When trigonal FeCoPd in P3m1 is calculated with DFT (PBEsol), the volume per atom is 12 Å^3/atom.
When ScGaAl2N4 in Pm is calculated with PW91 (remark: doubtful), the direction-averaged hole mass m_h (harmonic mean) is 1.528 mₑ.
We ran DFT (PBEsol) on a sheet of niobium(IV) selenide and found that its density of states within about 0.2 eV of the Fermi energy is 0.870 states/eV per atom.
We ran DFT (PBE) on rhombohedral Pb3GeSi6 in R3m (with the lattice vectors of Sn3GeSi6) and found that its density of states within about 0.2 eV of the Fermi energy is 0.129 states/eV per atom.
When orthorhombic TaTiO4 in Pmmm is calculated with DFT (r2SCAN), the ρ_calc is 7.191 g cm⁻³, the mean nearest-neighbor separation is 1.992 Å, the unit-cell parameter a is 3.000 Å, the unit-cell edge length b is 6.701 Å, the unit-cell edge length c is 6.727 Å and the mean bond length between the Ti site and its 6 nearest neighbours is 2.020 Å.
We ran DFT (PBEsol) on trigonal TiMo2ReS8 in P3m1 (remark: doubtful: it includes the strain energy of another functional's geometry) and found that its formation energy per atom is -0.9 eV per atom.
When monoclinic TaNbP2 in C2 (biaxially strained by -1% in the (010) plane) is calculated with PET-OMat-S (machine-learned potential), the volume per atom is 16 Å^3/atom.
We ran PET-MAD-S 1.6 (machine-learned potential) on rhombohedral K2In3Ga3 in R3m (remark: without LO-TO splitting) and found that its ω_max(Γ) is 187 1/cm.
When monoclinic TaNb2P3 in C2 is calculated with DFT (PBEsol), the relative energy E_rel (reference: Cc ordering) is -0.311 meV per atom.
We ran DFT-LDA on a sheet of WReS4 (uniaxially strained in-plane by +1%, normal to a shortest lattice vector) and found that its unit-cell parameter a is 3.060 Å, its unit-cell edge length b is 5.468 Å, its mean nearest-neighbor separation is 2.367 Å, its thickness d from the bottommost to the topmost atom is 3.274 Å, its shortest S–neighbor distance in the first coordination shell is 2.353 Å and its maximum distance from S to its first-shell neighbors is 2.433 Å.
When monoclinic SnSi4 in Cm (biaxially strained by +0.5% in the (010) plane) is calculated with DFT (PBE) (remark: doubtful: the gap is so narrow that the bands may be inverted), the direction-averaged hole mass m_h (harmonic mean) is 0.181 mₑ.
We ran GW (G0W0@PBE) on NaBiS2 in R-3m and found that its computed direct band gap is 2.273 eV. When NaBiS2 (alloy, Fm-3m) is measured, the band gap is 1.4 eV (nanostructure, optical absorption).
When orthorhombic KYGa2Sb2 in Pmm2 (at 1.5 GPa) is calculated with DFT (PBE), the volume per atom is 28 Å^3/atom.
When hexagonal SnGe in P6_3mc is calculated with r2SCAN+SOC (remark: doubtful: it includes the strain energy of another functional's geometry), the relative total energy (Imm2 phase taken as zero) is -24.68 meV per atom.
We ran DFT (PBEsol) on trigonal InAl2P3 in P3m1 (biaxially strained by -2.4% in the (0001) plane) and found that its unit-cell parameter a is 3.866 Å, its unit-cell edge length c is 9.857 Å, its ρ_calc is 3.406 g cm⁻³, its mean nearest-neighbor separation is 2.376 Å, its shortest Al–neighbor distance in the first coordination shell is 2.346 Å and its maximum distance from Al to its first-shell neighbors is 2.368 Å.
We ran DFT-LDA on vaterite calcium carbonate (Ama2 model) (at 5 GPa) and found that its volume per atom is 10 Å^3/atom. Experiment gives CaCO3 (Ama2) at ambient pressure a volume of 12.22 Å³/atom (diffraction).
We ran AM05 on Mn3Fe3Sn2 in P-6m2 (+3% biaxial strain in the (0001) plane, other dimensions held) and found that its computed energy band gap is 0.0 eV.
When CuLaOTe in P4/nmm is calculated with CHGNet 0.3.0 (machine-learned potential), the volume per atom is 21 Å^3/atom.
When orthorhombic Ca2AuGe in Amm2 is calculated with DFT (PBEsol), the volume per atom is 24 Å^3/atom.
When trigonal In3GaSe2S2 in P3m1 (biaxially strained by -3% in the (0001) plane) is calculated with PBE+D3(BJ), the electron effective mass m* is 0.14 mₑ.
We ran DFT (PBE) on orthorhombic Li4MoFe3P4 in Amm2 (ε_biax = -3% in the (100) plane, all other strains zero) and found that its density of states within about 0.4 eV of the Fermi energy is 0.493 states/eV per atom, its spin polarisation of the electronic states near the Fermi level is -28.59 %, its maximum local spin moment is 1.325 Bohr magnetons and its mean in-plane normal stress in the tension-positive convention is -6.167 GPa.
When CSi2O6 in C2 is calculated with DFT (r2SCAN), the K_0 is 90 GPa.
We ran mBJ on 2H-copper scandium oxide and found that its computed energy band gap is 2.5 eV. Experimentally, CuScO2 (phase not stated) has an optical gap of 3.3 eV.
When hexagonal In2Mn2N3Cl3 in P-6m2 is calculated with PET-OMat-S (machine-learned potential), the isotropic shear modulus μ (Hill approximation) is 12.55 GPa, the E_VRH is 35.42 GPa, the elastic stiffness constant C11 is 114.7 GPa, the elastic stiffness constant C12 is 104.0 GPa, the elastic stiffness constant C13 is 32.58 GPa and the elastic stiffness constant C33 is 77.12 GPa.